At the r²SCAN level, CoCaSr2S6 (P2_1/c) (at the lattice parameters of Sr2CaIrS6) shows a mean NN distance of 2.476 Å and a mean distance d_avg of the 6 nearest atoms from the Co site of 2.348 Å. At the LMBJ level, Mn2PbF6 (P-31m) (remark: doubtful) shows a hole effective mass (harmonic mean over directions) of 6.258 mₑ. At the PBEsol level, ytterbium(II) selenide (Pm-3m) (remark: doubtful) shows a computed energy gap of 0.00 eV. Experimentally, YbSe (Fm-3m) has a band gap of 1.45 eV (upper end of a quoted experimental range). At the r2SCAN+D3(BJ) level, TiBr2Cl (Amm2) shows a computed min. direct gap of 0.472 eV. At the MS-PBEl level, stannic selenide (R-3m) (remark: doubtful: it includes the strain energy of another functional's geometry) shows a ΔHf of -0.31 eV atom⁻¹. Experimentally, SnSe2 (P-3m1) has a formation enthalpy of -124.7 kJ/mol (298 K). At the SevenNet-0 (machine-learned potential) level, Au4PdY (F-43m) shows an energy relative to the R3m phase of 64.93 meV atom⁻¹. According to PET-OMat-S (machine-learned potential), NiPtCoFe (Pmmm) ((001) in-plane biaxial strain of +0.5%) has a cell volume per atom of 12.5 Å3/atom. According to r²SCAN, Pb4Sc2Y (Immm) has a ΔHf of -0.37 eV atom⁻¹. At the PET-OMat-S (machine-learned potential) level, TlCs2Cl5 (I4mm) (-1.5% uniaxial strain parallel to [110]) shows a strain energy of 0.150 meV atom⁻¹ and a uniaxial tensile stress (negative in compression) of -0.067 GPa. At the PBEsol level, Zn4Sc3Si2 (P-62m) shows a computed energy gap of 0.00 eV. According to HSE06, Al3NiNb2 (R-3m) has a near-Fermi-level density of states (DOS, window half-width ≈ 0.2 eV) of 0.415 states/eV per atom, a Hill shear modulus of 119.8 GPa, a VRH Young's modulus of 291.2 GPa, a C11 of 324.1 GPa, a C12 of 73.33 GPa and a C13 of 100.5 GPa. At the HSE06 level, Pd7Hf (Fm-3m) (3 GPa) shows a cell volume per atom of 15.1 Å3/atom. According to PET-OMAD-S (machine-learned potential), Zn3Mg3S5Se (P1) (-1.2% uniaxial strain parallel to [100]) has a strain energy of 0.609 meV atom⁻¹ and a uniaxial tensile stress (negative in compression) of -0.738 GPa. At the HSE06+D3 level, C5N4 (R3c) (+2% biaxial strain in the (11-20) plane) shows a unit-cell edge length c of 11.81 Å, a calculated density of 1.378 g/cm3, a mean NN distance of 1.185 Å, a distance from nitrogen to the closest atom in its first coordination shell of 1.148 Å, a maximum distance from N to its first-shell neighbors of 1.148 Å and a perpendicular strain ε⊥ along the (11-20) normal of -0.281 %. Experimentally, unstrained C5N4 (R3c) has a = 9.062, c = 11.625 Å. At the r2SCAN+rVV10 level, Sn8PdNi (C222) (remark: doubtful: it includes the strain energy of another functional's geometry) shows a ΔHf of -0.13 eV atom⁻¹. According to r²SCAN, BaMnCO3F2 (P63/m) (no spin) has a computed energy gap of 0.00 eV. According to MS-PBEl, AlCoRuNb (F-43m) has a ΔHf of -0.58 eV atom⁻¹. According to LDA, yttrium oxide bromide (P4/nmm) has a computed energy gap of 4.29 eV. At the HSE06 level, IrPtNi2Al4 (I4mm) shows a near-Fermi-level density of states (DOS, window half-width ≈ 0.2 eV) of 0.282 states/eV per atom. At the revTPSS level, Pb2BaCs2Te4 (C2/m) (applied [001]–[010] shear of +3.6%) shows a computed min. direct gap of 1.006 eV. According to PBEsol, B1 cadmium monoxide has a cell volume per atom of 13.0 Å3/atom. Experiment gives it a volume of 12.94 Å³/atom (diffraction). According to r²SCAN, TiLi2N2 (P-3m1) has a ΔHf of -1.23 eV atom⁻¹. According to r2SCAN+rVV10, PtSnNbTe6 (R3) ((0001) in-plane biaxial strain of +1%) has a perpendicular strain ε⊥ along the (0001) normal of -1.216 %. According to r2SCAN+D3(BJ), PbSeS (P-4m2) (remark: doubtful: it relaxed to a cell whose proportions differ from the given one's by over 8%) has a cell volume per atom of 28.3 Å3/atom.